SevenNet-0 (machine-learned potential) predicts that Ba4Hg2AsP3 [P1] (remark: doubtful: it relaxed to a cell whose proportions differ from the given one's by over 8%) has an enthalpy of formation of -0.85 eV/atom.
HSE06+D3(BJ) gives Zr₃S₂Se₄ [C2/m] (remark: doubtful: it includes the strain energy of another functional's geometry) an enthalpy of formation of -1.63 eV/atom.
vdW-DF3-opt2 gives Nb₃Te₅Se [Cm] (remark: doubtful: it includes the strain energy of another functional's geometry) an enthalpy of formation of -0.49 eV/atom.
PBEsol+D3 gives Ba₃SrSn₂O₈ [Amm2] (remark: doubtful: it includes the strain energy of another functional's geometry) an enthalpy of formation of -2.67 eV/atom.
SOGGA gives Ga₆As₄PSb [P1] (remark: doubtful: it includes the strain energy of another functional's geometry) an enthalpy of formation of -0.11 eV/atom.
mBEEF predicts that Mg₈Ru₃RhIr₂Au₂ [Pm] (remark: doubtful: it includes the strain energy of another functional's geometry) has an enthalpy of formation of -0.28 eV/atom.
SOGGA predicts that Hf₃Si₂ [P4/mbm] has an enthalpy of formation of -0.93 eV/atom.
MACE-MPA-0+D3(BJ) (machine-learned potential) gives Hg₂SnGeAs₃P [P1] an enthalpy of formation of 0.06 eV/atom.
r2SCAN+D3(BJ) predicts that Mg₂SeI₂ [P3̄m1] has an enthalpy of formation of -1.46 eV/atom.
r2SCAN meta-GGA gives Ca₃PClBr₂ [P4/mmm] an enthalpy of formation of -2.17 eV/atom.
rev-vdW-DF2 gives MnNi₆Ga [P6̄m2] (remark: doubtful: it includes the strain energy of another functional's geometry) an enthalpy of formation of -0.16 eV/atom.
r2SCAN+rVV10 gives Fe₂Pt₃ [Fdd2] (remark: doubtful: it includes the strain energy of another functional's geometry) an enthalpy of formation of -0.23 eV/atom.
GGA-PBEsol predicts that ZrTi₂Pd₅ [Imm2] has an enthalpy of formation of -0.66 eV/atom.
GGA-PBEsol predicts that Ru4Ir4Co [I4/mmm] has an enthalpy of formation of 0.00 eV/atom.
HSE06 hybrid DFT predicts that PtCu₃ [P6₃/mmc] (remark: doubtful: it includes the strain energy of another functional's geometry) has an enthalpy of formation of -0.16 eV/atom. As measured, PtCu3 (Pm-3m) has a formation enthalpy of -43.2 kJ/mol, or -0.112 eV per atom.
GGA-PBEsol gives AuAg [P3̄m1] an enthalpy of formation of -0.03 eV/atom. In the lab, Ag0.5Au0.5 (alloy, Fm-3m) shows a formation enthalpy of -0.95 kcal/mol (solid solution).
TM predicts that Fe₄AsPO₁₁ [P1] (remark: not the ground state; doubtful: it includes the strain energy of another functional's geometry) has an enthalpy of formation of -1.45 eV/atom.
GGA-PBEsol gives Sr3SeTeS [C2/m] (remark: doubtful: it relaxed to a cell whose proportions differ from the given one's by over 8%) an enthalpy of formation of -1.97 eV/atom.
r2SCAN meta-GGA gives La₄SbSe₂S [Fmmm] an enthalpy of formation of -2.10 eV/atom.
PET-OMat-S (machine-learned potential) gives Ni8P [I4/mmm] an enthalpy of formation of -0.12 eV/atom.
PET-OMAD-S (machine-learned potential) predicts that V2Ta3Nb2C7 [R3m] has an enthalpy of formation of -0.60 eV/atom.
PET-OMAD-S (machine-learned potential) predicts that Pd₃AsSe [C2/m] has an enthalpy of formation of -0.27 eV/atom.
r2SCAN meta-GGA gives KNa₂VSe₄ [I4̄2m] an enthalpy of formation of -1.13 eV/atom.
r2SCAN meta-GGA predicts that Hf₃Pd₂In₃ [P6̄2m] has an enthalpy of formation of -0.52 eV/atom.